K₂Th₅Sb₆ (space group R3̄m) by r2SCAN+rVV10 -> calculated density 6.77 g/cm3, atomization energy per atom 4.82 eV atom⁻¹, DOS at the Fermi level 0.538 per eV per atom
KGaGe₄Se₁₀ (space group I4̄) by DFT-HSE06 -> calculated band gap 2.64 eV
Zn₃SiP₂Br₄ (space group P4̄m2) by r2SCAN+rVV10 -> calculated density 4.14 g/cm3, atomization energy per atom 3.03 eV atom⁻¹
CsLaTh₂O₆ (space group C2/m) by DD-RSH-CAM -> calculated E_g (DD-RSH-CAM) 5.38 eV
Cu₂MgSiSe₃S (space group Pmn2₁) by r2SCAN+rVV10 -> cell volume per atom 20.8 Å³ per atom
4H-GaAs by DFT-r2SCAN -> cell volume per atom 22.8 Å³ per atom [experimental value: GaAs (F-43m): volume = 22.59 Å³/atom (diffraction)]
Tl11CuPa4F32 (space group Cm) by PBE0 -> calculated density 6.52 g/cm3, energy relative to competing phases 19 meV/atom
NaMgP (space group P4/nmm) by DFT-HSE06 -> magnetic moment per atom 0.00 μB per atom